First-principles data

Calculations on Ba3LiZn2Cd3Ga6 (C2) with GGA-PBEsol yield a density of states within about 0.4 eV of the Fermi energy of 0.504 states/eV per atom and an energy relative to the composition-weighted average of BaZnCdGa2 and BaLiCdGa2 in their Imm2 forms of -0.019 meV atom⁻¹.

Calculations on rutile MoO2 with GGA-PBEsol yield a mean atomic volume of 11.2 A^3/atom. As measured, it has a volume of 11.02 Å³/atom (diffraction).

With mTASK, we obtain for a free-standing 2D crystal of Cu2ZrS3 a conduction band minimum below the vacuum level of 3.98 eV.

Calculations on ZrNi5Al4(110) (P4/mmm) (8.2 Å slab) with GGA-PBEsol yield a vacuum work function of 4.47 eV.

Calculations on the neutral Vac(Ca) defect in CaIrPtSi2 (P4/nmm) (30-atom supercell) with GGA-PBEsol yield a density of states within about 0.4 eV of the Fermi energy of 0.387 states/eV per atom.

Calculations on the neutral Vac(Ti) defect (site 2 of 2) in Ti2WNb2C5 (R3m) (40-atom simulation cell, with respect to the elemental phases) with HSE (remark: doubtful: it includes the strain energy of another functional's geometry) yield an E_form of 7.34 eV.

Calculations on Ag3Al5(010) (Cm) (4.4 Å slab) with HSE yield a vacuum work function of 4.34 eV.

Calculations on the neutral Vac(O) defect (site 3 of 4) in Mg7ZnO8 (P4/mmm) (32-atom simulation cell, with respect to the elemental phases) with r²SCAN yield an E_form of 6.13 eV.

Calculations on a neutral Al-on-As antisite (site 4 of 4) in GaAl7As4Sb4 (R3m) (48-atom cell, from the pure elements) with HSE (remark: doubtful: it includes the strain energy of another functional's geometry) yield an E_form of 3.74 eV.

Calculations on a sheet of InSb2Te4 (R-3m) (2 layers) with r2SCAN+D3(BJ) yield a density of states within about 0.2 eV of the Fermi energy of 0.430 states/eV per atom.

With GGA-PBEsol, we obtain for BaIrSnGe(100) (P4/nmm) (10.5 Å slab) a vacuum work function of 2.99 eV.

With vdW-DF3-opt2, we obtain for MgZn2F6(10-10) (P-31m) (17.7 Å slab) a conduction band minimum below the vacuum level of 3.77 eV.

With r²SCAN, we obtain for the Cd(Ti) defect in MgTi2O4 (I4_1/amd) (substitution level 1/8) a substitutional energy of 3.60 eV.

With GGA-PBEsol, we obtain for WAs2(010) (Cmc2_1) (11.7 Å slab) a surface energy γ of 1.22 J/m².

With LDA, we obtain for Sb4Se3Te3(001) (Immm) (10.8 Å slab) (remark: doubtful) a density of states within about 0.2 eV of the Fermi energy of 0.428 states/eV per atom.

Calculations on CsRbMgCrH6 (P3m1) with r²SCAN yield a conduction-band effective mass of 1.50 m0.